{"formula": "chalcopyrite AgGaS₂", "case": "(110) surface plane, d_slab = 6.1 Å", "xc": "SCAN", "electron affinity (EA) [eV]": 3.87}
{"formula": "RuS₂", "sg": "Pnnm, orthorhombic", "case": "(001) surface plane, d_slab = 19.8 Å", "xc": "DFT (PBE)", "electron affinity (EA) [eV]": 4.78}
{"formula": "half-Heusler LiZnP", "case": "(110) surface plane, d_slab = 10.2 Å", "xc": "DFT (PBE)", "electron affinity (EA) [eV]": 2.96}
{"formula": "rutile MgF₂", "case": "(001) surface plane, d_slab = 6.0 Å", "xc": "DFT-LDA", "electron affinity (EA) [eV]": 2.28}
{"formula": "GeSc₂Te₄", "sg": "I-4m2, tetragonal", "case": "(100) surface plane, d_slab = 5.9 Å", "xc": "DFT (PBEsol)", "electron affinity (EA) [eV]": 4.37}
{"formula": "Ga₂AlP₂As", "sg": "P3m1, trigonal", "case": "(11-20) surface plane, d_slab = 5.9 Å", "xc": "PW91", "electron affinity (EA) [eV]": 4.91}
{"formula": "zinc-blende CdSe", "sg": "F-43m, cubic", "case": "(110) surface plane, d_slab = 8.6 Å", "xc": "DFT-LDA", "electron affinity (EA) [eV]": 4.67, "experiment": "CdSe (P63mc): electron affinity = 4.87 eV (photoemission ionisation energy minus band gap)"}
{"formula": "diamond-cubic Ge", "sg": "Fd-3m", "case": "(111) surface, 16.6 Å film, hydrogen-capped", "xc": "r2SCAN meta-GGA", "electron affinity (EA) [eV]": 4.11}
{"formula": "NbN", "sg": "I4₁md, tetragonal", "case": "(110) surface plane, d_slab = 5.1 Å", "xc": "DFT (PBE)", "electron affinity (EA) [eV]": 2.84}
{"formula": "AlAs", "case": "slab cut parallel to the (110) plane, roughly 14 Å in thickness, outermost As sites occupied by P", "xc": "HSE06 hybrid DFT", "electron affinity (EA) [eV]": 4.31}
{"formula": "ordered In₀.₂₅Al₀.₇₅P", "sg": "P3m1, trigonal", "case": "(11-20) surface plane, d_slab = 5.9 Å", "xc": "DFT (PBE)", "electron affinity (EA) [eV]": 4.43}
{"formula": "MgLiP", "sg": "P-62m, hexagonal", "case": "(10-10) surface plane, d_slab = 22.7 Å", "xc": "RPBE", "electron affinity (EA) [eV]": 3.27}